{"formula": "rutile RuO₂", "experiment": "formation enthalpy -72.8 kcal/mol (298 K)", "xc": "BEEF-vdW, with its ensemble's spread", "ΔEf [eV atom⁻¹]": -0.99}
{"formula": "cubic ZrO₂", "experiment": "ZrO2 (monoclinic, P21/c): formation enthalpy -1100.6 kJ/mol (298 K)", "xc": "optB88-vdW", "ΔEf [eV atom⁻¹]": -3.69}
{"formula": "Na₂SO₄-V", "experiment": "formation enthalpy -2.054 eV/atom (thenardite)", "xc": "r²SCAN0", "ΔEf [eV atom⁻¹]": -2.00}
{"formula": "SiS2-type BeBr₂", "experiment": "formation enthalpy -353.5 kJ/mol (298.15 K)", "xc": "GGA-PBE", "ΔEf [eV atom⁻¹]": -1.04}
{"formula": "MgNb2O6", "sg": "Pbcn", "experiment": "formation enthalpy -2576 kJ/mol (powder, DSC heat of reaction of MgO with Nb2O5)", "xc": "r²SCAN0", "ΔEf [eV atom⁻¹]": -3.03}
{"formula": "Heusler Ru₂VSi", "xc": "r²SCAN", "ΔEf [eV atom⁻¹]": -0.63}
{"formula": "orthorhombic LaScO3", "sg": "Pnma", "xc": "vdW-DF2", "ΔEf [eV atom⁻¹]": -3.89}
{"formula": "Cd₁₂Ge₁₇B₈O₅₈", "sg": "#81", "xc": "SCAN", "ΔEf [eV atom⁻¹]": -1.87}